First-principles data

Formula; Space group; System; Functional; Remark; Result; expt.
Hg3MgS3Se; No. 6; -; HSE06@PBE; -; computed band gap 0.82 eV; -
GeSi3Ti4; No. 47; -2% biaxial strain in the (010) plane; DFT-PBEsol; -; atomic volume 14.3 Å^3/atom; -
CuSn; No. 166; on the lattice of AlCu; DFT-PBEsol; -; "average nearest-neighbor distance 2.581 Å; ⟨d⟩ from the Sn site to its 12 NNs 2.665 Å"; -
CuO4Sn2Zn; No. 99; at 1 GPa; MS2; -; DOS near E_F (about ±0.2 eV) 0.205 states/eV per atom; -
Mg5S4Te; No. 160; -; DFT-PBEsol; -; m_e* 0.24 m0; -
WMo2Si6; C222; -1.5% biaxial strain in the (010) plane; DFT-PBEsol; -; atomic volume 13.0 Å^3/atom; -
HfO6PbSrTi; No. 82; -; DFT-PBEsol; doubtful; harmonic mean of the directional hole effective masses 1.157 m0; -
B11 CuTi; -; +1.5% biaxial strain in the (001) plane; PET-OMAD-S (machine-learned potential); -; "elastic strain energy 3.993 meV atom⁻¹; mean in-plane stress σ_∥ (positive = tensile) 3.084 GPa"; -
GaN2Y; No. 115; -; GW (G₀W₀@PBE); -; computed band gap 1.24 eV; -
TiNb; R-3m; -; DFT-PBE; -; DOS near E_F (about ±0.4 eV) 1.641 states/eV per atom; -
Li3NbS4; No. 215; +2.25% biaxial strain in the (001) plane; DFT-PBEsol; -; "ρ 1.773 g cm⁻³; average nearest-neighbor distance 2.369 Å; min. S–1NN distance 2.267 Å; longest S bond length in the first coordination shell 2.552 Å; strain perpendicular to the (001) plane -0.192 %"; unstrained Li3NbS4 (rock salt): density 2.92 g/cm³ (powder, mechanochemically prepared, may contain amorphous phase, gas pycnometry)
BiI; No. 225; -; r2SCAN+D3(BJ); -; atomic volume 37.0 Å^3/atom; BiI (C2/m): volume 39.78 Å³/atom (diffraction)